Calculated properties

Pb4O2SBr2 (C2/m) by MS-PBEl → calculated lowest direct band-gap energy E_dir 1.999 eV
trigonal Al3NP2 (P3m1, #156), under 20 GPa pressure by B3PW91 → calculated lowest direct band-gap energy E_dir 1.464 eV
orthorhombic IBr (Cmcm, #63), at the lattice parameters of ICl by RS-DDH+SOC → calculated lowest direct band-gap energy E_dir 3.004 eV
rhombohedral GaAl3AsSb3 (R3m, #160) by HSE06 hybrid DFT → calculated lowest direct band-gap energy E_dir 0.863 eV
rhombohedral Ag3TaSSe3 (R3m, #160), under biaxial strain of -1.5% in the (0001) plane by HSE06 hybrid DFT → calculated lowest direct band-gap energy E_dir 3.005 eV
Cu2ZnGeTe4 (I-4) by HISS → calculated lowest direct band-gap energy E_dir 1.264 eV
monoclinic Be2Sn2PAs3 (C2, #5), +3% (001) biaxial strain, out-of-plane dimension fixed by HSE06 hybrid DFT → calculated lowest direct band-gap energy E_dir 1.516 eV, E_strain 19.76 meV/atom, average in-plane stress (tensile positive) 4.614 GPa
2H-Si by HSE06 hybrid DFT → calculated lowest direct band-gap energy E_dir 1.718 eV [expt.: Si (phase not stated): smallest direct gap = 3.4 eV (4.2 K, at Γ point)]
monoclinic AlBN2 (Pc, #7), +1.5% [001] uniaxial strain, lateral dimensions fixed by evGW@r²SCAN → calculated lowest direct band-gap energy E_dir 5.061 eV
tetragonal SrBrI (P4/nmm, #129) by r²SCAN+D3(BJ) → calculated lowest direct band-gap energy E_dir 4.326 eV [expt.: SrBrI (Pnma): optical gap = 5.7 eV (78 K)]
trigonal MgCdZnO3 (P3m1, #156), uniaxial strain ε = +0.75% along [1-100] by GGA-PBEsol → calculated lowest direct band-gap energy E_dir 0.513 eV
wurtzite InP (P63mc), -1.5% biaxial strain in the (10-10) plane by r²SCAN0 → calculated lowest direct band-gap energy E_dir 2.421 eV [expt.: InP (P63mc): band gap = 1.42 eV (nanostructure, 300 K, photoluminescence)]
tetragonal BaMgBiF (P4/nmm, #129), under biaxial strain of -2% in the (001) plane by WC → calculated lowest direct band-gap energy E_dir 0.979 eV [expt.: unstrained BaMgBiF (LaOAgS-type (1111) tetragonal, P4/nmm): band gap = 0.9 eV (powder, diffuse reflectance)]
orthorhombic ScAlN2 (Cmmm, #65) by optB88-vdW → calculated lowest direct band-gap energy E_dir 1.013 eV
orthorhombic Cd3ZnSe4 (Amm2, #38) by r²SCANh → calculated lowest direct band-gap energy E_dir 1.661 eV
rhombohedral CuGePS (R3m, #160) by HSE06 hybrid DFT → calculated lowest direct band-gap energy E_dir 0.649 eV
monoclinic Li5AlO4 (P2/m, #10) by DD-r²SCANH → calculated lowest direct band-gap energy E_dir 8.923 eV
orthorhombic Mg2TaN3 (Cmc2_1, #36) by evGW@r²SCAN → calculated lowest direct band-gap energy E_dir 5.112 eV
chalcopyrite ZnGeN2, under biaxial strain of -1% in the (001) plane by HSE06 hybrid DFT → calculated lowest direct band-gap energy E_dir 3.096 eV [expt.: unstrained ZnGeN2 (Pna21): band gap = 3.4 eV (direct)]
monoclinic InGaAl4N3P3 (Cm, #8), uniaxial strain ε = -3% along [100] by r2SCAN meta-GGA → calculated lowest direct band-gap energy E_dir 0.977 eV
Sr2OI2 (Ibam) by HSEsol+SOC → calculated lowest direct band-gap energy E_dir 4.040 eV
orthorhombic Al3As2Bi (Imm2, #44), at the lattice parameters of Al3As2Sb by HSE06 hybrid DFT → calculated lowest direct band-gap energy E_dir 1.236 eV
rhombohedral Sr3TaVO8 (R3m, #160), at the lattice parameters of Sr3VAsO8 by r²SCAN+D3(BJ)-ATM → calculated lowest direct band-gap energy E_dir 4.262 eV
orthorhombic Sc6AlN7 (Immm, #71), under biaxial strain of -0.8% in the (001) plane by HSE06 hybrid DFT → calculated lowest direct band-gap energy E_dir 1.418 eV, E_strain 2.295 meV/atom, average in-plane stress (tensile positive) -4.267 GPa